DFT results

| Crystal | Symmetry | System | Functional | Result | observed |
|---|---|---|---|---|---|
| MnCu2Ga | Fm-3m | - | PBEsol | lattice parameter a 5.843 Å; density ρ 8.382 g/cm³; mean nearest-neighbour (NN) spacing 2.530 Å; shortest nearest-neighbor distance 2.530 Å | - |
| Ba3MnN3 | P6_3/m | - | r2SCAN | lattice parameter a 8.113 Å; cell length c 5.521 Å; density ρ 5.371 g/cm³; mean nearest-neighbour (NN) spacing 2.194 Å; shortest nearest-neighbor distance 1.723 Å | a = 8.05 Å |
| Y10In3Te3 | P-62m | - | r2SCAN | lattice parameter a 8.992 Å; cell length c 6.461 Å | - |
| Pt3Sn2SeS9 | Cm | - | r²SCAN+D3(BJ) | lattice parameter a 21.66 Å; unit cell dimension b 3.608 Å; cell length c 8.368 Å; density ρ 6.338 g/cm³; mean nearest-neighbour (NN) spacing 2.421 Å; cell angle beta (conventional cell) 107.5 deg | - |
| LaRhCoAs2 | P4/nmm | - | r2SCAN | lattice parameter a 4.242 Å; cell length c 9.628 Å | - |
| NiBiSe | P2_13 | - | r2SCAN | lattice parameter a 6.219 Å; density ρ 9.572 g/cm³; mean nearest-neighbour (NN) spacing 2.545 Å; shortest nearest-neighbor distance 2.486 Å | a = 6.214 Å |
| K5CuSb2 | R-3m | - | PBEsol | lattice parameter a 5.890 Å; cell length c 27.85 Å; density ρ 2.992 g/cm³; mean nearest-neighbour (NN) spacing 3.135 Å; shortest nearest-neighbor distance 2.469 Å | - |
| VO3 | C2/m | O-site F (F(O)) (site 4 of 6), 1 out of 24 | rVV10 | lattice parameter a 11.73 Å; unit cell dimension b 3.664 Å; cell length c 10.46 Å; average distance from the impurity site to the 3 nearest atoms 2.118 Å; relative change in mean atomic volume 0.466 % | - |
| SrThBr6 | - | Br-site S (SBr) (next to 2 Th) in a sheet, 1 out of 24 | HSE06 | lattice parameter a 4.341 Å; unit cell dimension b 9.259 Å; separation of the outermost nuclei along the surface normal 9.841 Å; average distance from the impurity site to the 2 nearest atoms 2.828 Å; relative variation of the area per atom -1.204 % | - |
| ScRu2Ge2 | I4/mmm | Ga substituting for Ge, 25% Ga | r2SCAN | lattice parameter a 4.217 Å; cell length c 9.522 Å; average distance from the impurity site to the 5 nearest atoms 2.432 Å; relative change in mean atomic volume 0.610 % | - |
| Sc5CSe4 | I4/m | - | r2SCAN | lattice parameter a 8.463 Å; cell length c 5.312 Å | - |
| ScAgSe2 | P-3m1 | - | r2SCAN | lattice parameter a 3.899 Å; cell length c 6.625 Å | - |